Task: estimate the r2SCAN result for KNaO3Ti (No. 15).
Answer: mean atomic volume 14.2 Å³/atom

Task: estimate the PBEsol result for Y4Pd3Al16 (P4/mmm).
Answer: mean atomic volume 18.1 Å³/atom

Task: estimate the r2SCAN+rVV10 result for Cu2Al2Te3S (C2).
Answer: mean atomic volume 24.5 Å³/atom

Task: estimate the r2SCAN result for MnSb2 (No. 140).
Answer: mean atomic volume 22.4 Å³/atom

Task: estimate the r2SCAN+rVV10 result for Cl2NbSe2 (No. 2).
Answer: mean atomic volume 23.8 Å³/atom
In experiments on it, the volume is 23.68 Å³/atom (diffraction).

Q: What does r2SCAN+rVV10 give for inverse perovskite Ba3GeO (No. 62)?
A: The mean atomic volume is 30.5 Å³/atom.

Task: estimate the r2SCAN result for Hf2N (No. 136).
Answer: mean atomic volume 15.4 Å³/atom

Task: estimate the r2SCAN+U result for BCrO4Pb (No. 62).
Answer: mean atomic volume 12.2 Å³/atom
When it is measured, the volume is 12.00 Å³/atom (diffraction).

Task: estimate the r2SCAN+rVV10 result for I3TeTl (No. 14).
Answer: mean atomic volume 40.3 Å³/atom

Q: What does r2SCAN give for AsS4Y5 (No. 71)?
A: The mean atomic volume is 21.8 Å³/atom.

Task: estimate the r2SCAN result for CuSb2Tb (No. 129).
Answer: mean atomic volume 22.8 Å³/atom
Measurements on CuSb2Tb (P4/nmm) find a volume of 22.33 Å³/atom (diffraction).

Q: What does r2SCAN+rVV10 give for Ba2CaAs2 (Ibam)?
A: The mean atomic volume is 35.2 Å³/atom.

Q: What does r2SCAN give for B2InIr2 (No. 139)?
A: The mean atomic volume is 12.6 Å³/atom.

Task: estimate the r2SCAN result for Cr3Rh7 (No. 38).
Answer: mean atomic volume 13.5 Å³/atom

Q: What does PBE0 give for Ruddlesden–Popper Sr3Ti2O7 (I4/mmm)?
A: The mean atomic volume is 12.8 Å³/atom.
Experimentally, it has a volume of 12.92 Å³/atom (diffraction).

Q: What does PBEsol give for CrNb4Si3 (No. 140)?
A: The mean atomic volume is 14.8 Å³/atom.

Q: What does r2SCAN give for MgSiAsP (I212121)?
A: The mean atomic volume is 22.1 Å³/atom.

Q: What does r2SCAN+rVV10 give for S3SeZn4 (No. 215)?
A: The mean atomic volume is 20.1 Å³/atom.

Task: estimate the r2SCAN result for Na6CdGe2 (C2/m).
Answer: mean atomic volume 25.9 Å³/atom

Task: estimate the r2SCAN result for AlGd3O (No. 221).
Answer: mean atomic volume 21.9 Å³/atom

Q: What does r2SCAN give for InLiMo2O8 (No. 15)?
A: The mean atomic volume is 11.4 Å³/atom.
As measured, InLiMo2O8 (C2/c) has a volume of 11.33 Å³/atom (diffraction).

Task: estimate the r2SCAN+rVV10 result for As2CaSr2 (No. 72).
Answer: mean atomic volume 31.8 Å³/atom

Q: What does PBEsol give for O4PbPd2 (No. 88)?
A: The mean atomic volume is 12.2 Å³/atom.

Task: estimate the HSE06 result for Br8CaNa6 (No. 225).
Answer: mean atomic volume 29.1 Å³/atom